Computed values

DFT-PBEsol gives monoclinic Ba2CaMgCd2N2As2 in Cm a density of states within about 0.2 eV of the Fermi level of 0.037 states/eV per atom.
DFT-PBEsol gives Mn3Ag5 in P2/m a net magnetic moment of 0.00 μB/atom.
DFT-r2SCAN gives rhombohedral Sn3Si4C2Ge5 in R3m a formation energy of 0.40 eV/atom.
In experiments on unstrained SiTe (amorphous), the optical gap is 1.24 eV (mobility edge to mobility edge transition, pump-probe reflectivity). SCAN0 gives SiTe in Cmc21 (-0.75% uniaxial strain along [001]) a calculated band gap of 1.82 eV.
MACE-MPA-0 (machine-learned potential) gives hexagonal Rb2KAs in P63/mmc (+1% equibiaxial strain in (0001)) an energy relative to the unstrained cell of 0.869 meV/atom and a mean in-plane stress, positive in tension of 0.320 GPa.
BEEF-vdW gives trigonal RuIrCo in P3m1 (under an applied pressure of 12 GPa) a density of states within about 0.2 eV of the Fermi level of 1.025 states/eV per atom, a spin polarisation near the Fermi level of -5.52 % and a largest spin moment on one atom of 1.659 μB.
BEEF-vdW gives trigonal MgHg2SSe2 in P3m1 (lattice parameters set to MgCd2SSe2 values) a density of states within about 0.2 eV of the Fermi level of 0.408 states/eV per atom.
Measurements on TiNi (phase not stated) find a band gap of 0 eV (metallic, no gap). DFT-HSE06 predicts that rhombohedral nickel titanium (TiNi) in R-3m has a calculated band gap of 0.00 eV.
DFT-HSE06 gives tetragonal Rb2GeClBr5 in I4mm (remark: doubtful) a hole mass (harmonic mean over directions) of 1.212 m_e.
PBEsol+DMFT predicts that TiMnO4 in P21/c (+1% biaxial strain in the (001) plane) has a largest lasting moment of a d shell in the paramagnet of 2.937 μB and a largest instantaneous moment of a d shell of 3.142 μB.
DFT-HSE06 predicts that orthorhombic ZrCrAs in Pnma (lattice parameters set to ZrCrP values) has a net magnetic moment of 0.00 μB/atom.
HISS predicts that monoclinic Sr2WTiO6 in C2/m (-2.4% [100] uniaxial strain, lateral dimensions fixed) has a density of states within about 0.2 eV of the Fermi level of 0.237 states/eV per atom, an energy relative to the unstrained cell of 7.353 meV/atom and a uniaxial stress, positive in tension of -8.580 GPa.
QSGW gives monoclinic NaP3O8 in C2/m (uniaxial strain ε = -2% along [001]) a calculated band gap of 9.48 eV.
PET-MAD-S 1.6 (machine-learned potential) predicts that CdHgZn2S4 in I-42m (-1% uniaxial strain along [001]) has a volume of 22.4 Å³/atom.
MACE-MPA-0 (machine-learned potential) predicts that MnCuGa2 in P4/mmm has an elastic constant C44 of 40.67 GPa, a Poisson's ratio (Hill average) of 0.356, a longitudinal speed of sound in a polycrystal of 4.435 km/s, a transverse speed of sound in a polycrystal of 2.096 km/s and an elastic Debye temperature of 293.7 K.
r2SCAN+rVV10 predicts that Al2CF2 in R-3m has a mean electron effective mass of 0.48 m_e.
DFT-PBEsol predicts that tetragonal UPt2In in I4/mmm (+3% equibiaxial strain in (001)) has a net magnetic moment of 0.00 μB/atom.
LMBJ predicts that rhombohedral CaLi4P2 in R-3m has a calculated smallest direct gap of 2.738 eV.
When unstrained Tl2Te (C2/c) is measured, the volume is 32.68 Å³/atom (293 K, diffraction). DFT-r2SCAN predicts that Tl2Te in P-3m1 (+3% biaxial strain in the (0001) plane) has a volume of 36.8 Å³/atom.
TASK gives C20H10N2 in P-1 (at 1.5 GPa) a mean electron effective mass of 2.60 m_e.
DFT-HSE06 predicts that Cs2SiS3 in C2/m (+3% uniaxial strain along [100]) has a volume of 34.9 Å³/atom.
DFT (LDA) predicts that monoclinic HfZrSn2O8 in Pm (remark: doubtful: it includes the strain energy of another functional's geometry) has a formation energy of -2.87 eV/atom.
Experiment gives unstrained Bi4Ge3O12 (eulytite, I-43d) a band gap of 4.1 eV (298 K, approximate value). HSE06+D3(BJ) predicts that tetragonal BGO (Bi4Ge3O12) in I4/mmm (uniaxial strain ε = +1.5% along [110]) has a calculated smallest direct gap of 3.249 eV and a median energy of the optical transitions of 7.924 eV.
MACE-MPA-0 (machine-learned potential) predicts that tetragonal VNi6Si in P4/mmm (uniaxial strain ε = -1.6% along [100]) has an energy relative to the unstrained cell of 1.944 meV/atom and a uniaxial stress, positive in tension of -3.517 GPa.
DFT-HSE06 gives rhombohedral Au2AgSn4 in R-3m a volume of 24.1 Å³/atom.
DFT-PBEsol predicts that monoclinic W5S8 in C2/m has a volume of 16.7 Å³/atom.
DFT-r2SCAN predicts that rhombohedral BaMgF2 in R-3m has a density of 3.542 g/cm³, a mean distance to the nearest neighbour of 2.158 Å, a lattice constant a of 4.306 Å, a lattice constant c of 17.49 Å and a mean distance from the Mg site to its 2 nearest neighbours of 1.994 Å.
RPA@PBEsol predicts that MnV2S6 in C2/m (remark: doubtful: it includes the strain energy of another functional's geometry) has a formation energy of -0.90 eV/atom.
DFT-r2SCAN predicts that monoclinic MgAg2MnO4 in P2/m (-1.5% equibiaxial strain in (001)) has a net magnetic moment of 0.38 μB/atom.
DFT (LDA) predicts that MgNi2Ga in P42/mmc (remark: doubtful: it includes the strain energy of another functional's geometry) has an energy relative to the Fm-3m order of 9.028 meV/atom.
DFT-r2SCAN predicts that rhombohedral AuScO2 in R-3m (lattice parameters set to AgScO2 values) has a mean electron effective mass of 0.60 m_e.
DFT-PBEsol predicts that hexagonal Mn2Rh3Ge in P63/mmc (remark: not the ground state) has a formation energy of -0.05 eV/atom.